{"formula": "hexagonal Ba3(BO3)As", "sg": "P6_3/mmc", "xc": "r2SCAN+SOC", "undoped electrical conductivity over relaxation time at 900 K [×10¹⁸ per Ω m s]": 0.00021}
{"formula": "orthorhombic Rb2AgVS4", "sg": "Fddd", "case": "calculated at 300 K", "xc": "r2SCAN+rVV10", "upper cut-off frequency enclosing 50% of the integrated spectral thermal conductivity κ(ω) [cm^-1]": 28, "upper cut-off frequency enclosing 90% of the integrated spectral thermal conductivity κ(ω) [cm^-1]": 98}
{"formula": "tetragonal dysprosium chromate", "sg": "I4_122", "xc": "r2SCAN+U", "Dy phonon band center [cm^-1]": 132, "Cr phonon band center [cm^-1]": 404, "O phonon band center [cm^-1]": 424}
{"formula": "rhombohedral silicon oxide phosphate", "sg": "R-3", "xc": "r2SCAN meta-GGA", "average self-force constant of Si [N/m]": 606, "average self-force constant of P [N/m]": 1083, "average self-force constant of O [N/m]": 432}
{"formula": "YAg3S3", "sg": "R-3", "case": "electrons", "xc": "r2SCAN+SOC", "Seebeck coefficient at 600 K and a carrier concentration of 1e+18 cm⁻³ [uV/K]": -522, "Seebeck coefficient at 600 K and a carrier concentration of 1e+19 cm⁻³ [uV/K]": -330, "Seebeck coefficient at 600 K and a carrier concentration of 1e+20 cm⁻³ [uV/K]": -181, "Seebeck coefficient at 600 K and a carrier concentration of 1e+21 cm⁻³ [uV/K]": -105}
{"formula": "hexagonal Gd3AlVS7", "sg": "P6_3", "xc": "r2SCAN meta-GGA", "average self-force constant of Gd [N/m]": 117, "average self-force constant of Al [N/m]": 219, "average self-force constant of V [N/m]": 150, "average self-force constant of S [N/m]": 127}
{"formula": "RbNdSe2", "sg": "R-3m", "xc": "r2SCAN+rVV10", "nearest-neighbour bond length d(Nd–Se) [Å]": 2.98, "nearest-neighbour bond length d(Rb–Se) [Å]": 3.43}
{"formula": "orthorhombic Li2PdP2O7", "sg": "Imma", "xc": "r2SCAN meta-GGA", "V/N [Å3/atom]": 12.4, "lab value": "volume 11.42 Å³/atom (diffraction)"}
{"formula": "orthorhombic calcium orthostannate", "sg": "Pbam", "xc": "r2SCAN meta-GGA", "Fröhlich polaron binding energy Ep (hole) [meV]": 338, "binding energy Eb of the Frohlich electron polaron [meV]": 113}
{"formula": "ScP2S6", "sg": "R3", "case": "at 300 K", "xc": "r2SCAN+rVV10", "remark": "metallic, and in good metals electrons carry most of the heat; the lattice part leaves out scattering by electrons, so may be too high", "κL along a in a single 100 nm grain [W/m-K]": 2.8, "lattice thermal conductivity along the b axis within a single 100 nm grain [W/m-K]": 2.8, "intragrain lattice thermal conductivity along c for a grain size of 100 nm [W/m-K]": 0.83}
{"formula": "orthorhombic Ba2YInS5", "sg": "Cmc2_1", "case": "holes", "xc": "HSE06+SOC", "Seebeck coefficient at 900 K and a carrier concentration of 1e+18 cm⁻³ [uV/K]": 734, "Seebeck coefficient at 900 K and a carrier concentration of 1e+19 cm⁻³ [uV/K]": 536, "Seebeck coefficient at 900 K and a carrier concentration of 1e+20 cm⁻³ [uV/K]": 341, "Seebeck coefficient at 900 K and a carrier concentration of 1e+21 cm⁻³ [uV/K]": 166}
{"formula": "α-zirconium sulfate", "xc": "r2SCAN meta-GGA", "pressure coefficient dω/dp of the highest optical phonon [cm-1/GPa]": 0.9, "Grueneisen coefficient of the highest-lying vibrational mode": 0.06, "minimum phonon Gruneisen parameter with a low-frequency cutoff of 50 cm-1": -4.4, "bulk modulus (K) [GPa]": 83}